DFT results

Hg₄SSe₂Te in #115 was studied in PBEsol+U+SOC, where its softest optical mode frequency at q = 0 (negative if unstable) equals 15.98 1/cm.
Within PBEsol, Li₂ZrGeN₂O₂ in #25 (remark: doubtful: the cell and its end members may not have kept one structure) is found to have a ΔH_mix relative to LiGeNO (Pmmn) and LiZrNO (Pmmn) of 114.7 meV atom⁻¹.
Within r²SCAN, Ta3Nb4 in I4/mmm (-0.75% biaxial strain in the (110) plane) is found to have a density of states N(E) averaged over approximately EF ± 0.2 eV of 1.417 states/eV per atom, a strain energy per atom of 1.570 meV atom⁻¹ and an average of the two in-plane principal stresses (tension taken as positive) of -1.871 GPa.
Within optB88-vdW, LaInS₂ in #166 is found to have a softest optical mode frequency at q = 0 (negative if unstable) of 50.59 1/cm.
Within HISS+SOC, BaRh₂GeAs in #107 is found to have a V/N of 21.2 Å³ per atom.
Sr2Al7GaS14 in P1 was studied in PBEsol, where its V/N equals 23.7 Å³ per atom.
Within EAM (force field), D019 WCo₃ (-3% uniaxial strain along [0001]) (remark: without LO-TO splitting) is found to have a highest Γ-point phonon frequency of 326 1/cm.
Within HSE06, CaAlF₆ in #225 (remark: without LO-TO splitting) is found to have a highest Γ-point phonon frequency of 586 1/cm.
Within LDA, Li₂Ba₂PAs in #187 is found to have a V/N of 24.9 Å³ per atom.
PbHgBe₂Te₄ in #156 was studied in LDA, where its density of states N(E) averaged over approximately EF ± 0.2 eV equals 0.232 states/eV per atom.
Cr₇Al₂ in #164 was studied in OFR2, where its theoretical energy gap equals 0.00 eV.
MoRuNi₂ in #25 was studied in PBEsol, where its K0 equals 276 GPa.
Within LDA, SnGe₅ in #44 is found to have a heat of formation of 0.03 eV per atom.
SrThBr6 in R-3 (on the lattice of SrThCl6) was studied in r²SCAN, where its avg. NN distance rNN equals 2.831 Å and its Br-site bond length averaged over the 2 nearest neighbours equals 2.889 Å.
Within PET-MAD-S 1.6 (machine-learned potential), Hf2VMo2 in R-3m is found to have a heat of formation of 0.01 eV per atom.
ZrPt₂Ag in #139 was studied in PET-OMat-S (machine-learned potential), where its V/N equals 17.1 Å³ per atom.
TiAlNb₂O₈ in #21 was studied in vdW-DF2, where its V/N equals 12.8 Å³ per atom.
Within AM05, wurtzite InN (+5.4% shear strain between [1-100] and [11-20]) is found to have a theoretical energy gap of 0.00 eV. Experiment gives unstrained InN (P63mc) a band gap of 0.68 eV (300 K, direct).
Within PBEsol, Sc₂TiSnN in #123 is found to have a softest optical mode frequency at q = 0 (negative if unstable) of 135.8 1/cm.
RbKMgH₄ in #107 was studied in SCAN+rVV10, where its V/N equals 16.1 Å³ per atom.
α-CaF₂ (+1.12% shear strain between [110] and [001]) was studied in r²SCAN, where its ε(0) equals 7.2. When unstrained CaF2 (fluorite, Fm-3m) is measured, the static permittivity is 6.8.
La4AlGa3 in Cm (+2% biaxial strain in the (001) plane, other dimensions held) was studied in HSE06, where its theoretical energy gap equals 0.00 eV.
Within PET-OMAD-S (machine-learned potential), ZrRu₆P₄ in #187 (remark: without LO-TO splitting) is found to have a highest Γ-point phonon frequency of 460 1/cm.
Within rVV10, HfZr₃S₂Se₄Te₂ in #8 is found to have a V/N of 27.1 Å³ per atom.
SrAuZnSi₂ in #22 was studied in r²SCAN, where its density of states N(E) averaged over approximately EF ± 0.4 eV equals 0.224 states/eV per atom.
Within PBE0@PBE, scheelite-type CaMoO₄ in #88 is found to have a theoretical energy gap of 5.94 eV. In the lab, it shows a band gap of 3.79 eV (tetragonal scheelite, powder, UV-vis diffuse reflectance).
Within PBEsol, GaAl₃InBAs₆ in #8 (remark: doubtful: the gap is so narrow that the bands may be inverted) is found to have a CBM effective mass of 0.10 m_0.
Within PBEsol, PtPd₅ in #187 (on the lattice of PtAg5) is found to have a ρ0λ along c of 7.327 10⁻¹⁶ Ω m².
WCu₅Al₄ in #123 was studied in r²SCAN, where its heat of formation equals -0.08 eV per atom.
Within r2SCAN+D3(BJ), chalcopyrite AgAlS2 in I-42d (remark: without LO-TO splitting) is found to have a highest Γ-point phonon frequency of 451 1/cm.
Within optB88-vdW, MgPbF₆ in #225 is found to have a CBM effective mass of 0.56 m_0.
Mg₂CdZnS₄ in #38 was studied in OFR2, where its V/N equals 22.1 Å³ per atom.